| crystal | symmetry | system | functional | remark | result | experimental value |
|---|---|---|---|---|---|---|
| triclinic C<sub>28</sub>H<sub>24</sub>N<sub>2</sub>O<sub>4</sub>S<sub>4</sub> | P-1 | - | HLE16 | - | calculated lowest direct band-gap energy E<sub>dir</sub> 1.314 eV | - |
| K4BeAsP | R3m | - | DFT (r2SCAN) | doubtful | hole effective mass m<sub>h</sub>* harmonically averaged over directions 2.833 mₑ | - |
| Y4PtGa3 | Imm2 | - | DFT (r2SCAN) | - | cell volume per atom 23.4 Å^3/atom | - |
| tetragonal MgIr<sub>8</sub> | I4/mmm | - | DFT (PBEsol) | - | average DOS within approximately ±0.2 eV of the Fermi level 0.976 states/eV per atom | - |
| hexagonal Zr<sub>6</sub>MnSn<sub>2</sub> | P-62m | under an applied pressure of 6 GPa | SOGGA11 | - | average DOS within approximately ±0.2 eV of the Fermi level 1.081 states/eV per atom | - |
| triclinic TiAgF<sub>6</sub> | P-1 | - | SevenNet-0 (machine-learned potential) | doubtful: it relaxed to a cell whose proportions differ from the given one's by over 8% | cell volume per atom 15.9 Å^3/atom | volume 14.10 Å³/atom (diffraction) |
| MgIn2ZrN4 | Pmm2 | - | PET-OMAD-S (machine-learned potential) | - | bulk elastic modulus 141 GPa | - |
| rutile hafnia | - | - | PBE0 | - | calculated energy band gap 6.39 eV | HfO2 (phase not stated): band gap 5.8 eV |
| tetragonal Fe<sub>5</sub>Pt<sub>2</sub>PdNi<sub>2</sub> | P4/mmm | under biaxial strain of -1.2% in the (100) plane | DFT (r2SCAN) | - | net magnetization 1.74 μ_B/atom | - |
| tetragonal Sr<sub>2</sub>Pt<sub>3</sub>LiAs<sub>4</sub> | P-4m2 | - | hybrid DFT (HSE06) | - | average DOS within approximately ±0.2 eV of the Fermi level 0.270 states/eV per atom | - |
| cubic LiNbRhIn | F-43m | - | DFT (PBEsol) | - | bulk elastic modulus 153 GPa | - |
| orthorhombic Hf<sub>3</sub>TiC<sub>3</sub>N | Amm2 | - | DFT (PBEsol) | - | cell volume per atom 11.5 Å^3/atom | - |
| tetragonal V<sub>3</sub>Ta<sub>5</sub> | P4/mmm | - | DFT (r2SCAN) | - | cell volume per atom 16.4 Å^3/atom | - |
| tetragonal HgZn<sub>3</sub>Se<sub>4</sub> | P-4m2 | - | PET-OMat-S (machine-learned potential) | - | cell volume per atom 25.3 Å^3/atom | - |
| Mg2ScTaO6 | R3 | - | DFT (PBEsol) | - | C13 102.2 GPa; C33 266.8 GPa; C44 89.60 GPa; Poisson's ratio (Hill) 0.277; polycrystalline longitudinal elastic wave velocity v<sub>l</sub> 7.161 km/s; shear sound speed (polycrystalline) 3.977 km/s | - |
| trigonal Hf<sub>6</sub>N<sub>6</sub>TeS<sub>2</sub> | P-31m | - | DFT (PBEsol) | doubtful | hole effective mass m<sub>h</sub>* harmonically averaged over directions 0.402 mₑ | - |